Computed values

Q: What does GGA-PBEsol give for Mg2BeHg3Te6 (P3m1)?
A: The ΔE_f is -0.3 eV per atom.

Task: estimate the GGA-PBEsol result for Sr2LaNbO6 (Fm-3m) (remark: without LO-TO splitting).
Answer: highest-frequency Γ mode without LO–TO splitting 835 cm⁻¹

Task: estimate the r²SCAN result for CaRh2GaGe (I4mm).
Answer: bulk resistivity at room temperature 17 micro-ohm cm

Q: What does PET-MAD-S 1.6 (machine-learned potential) give for WC-type HfS (P-6m2) (-2.4% biaxial strain in the (11-20) plane)?
A: The strain energy per atom is 20.02 meV atom⁻¹ and the average in-plane stress (tensile positive) is -8.081 GPa.

Q: What does LDA give for NaCl-type magnesium telluride?
A: The V/N is 25 A^3/atom.
Experimentally, MgTe (P63mc) has a volume of 32.42 Å³/atom (diffraction).

Q: What does PET-OMAD-S (machine-learned potential) give for Ta2RuRh (Fm-3m)?
A: The V/N is 16 A^3/atom.

Task: estimate the optB88-vdW result for TlBiSe2 (R3m).
Answer: V/N 31 A^3/atom

Task: estimate the r²SCAN result for W2SSe3 (P-1).
Answer: calculated E_g 0.0 eV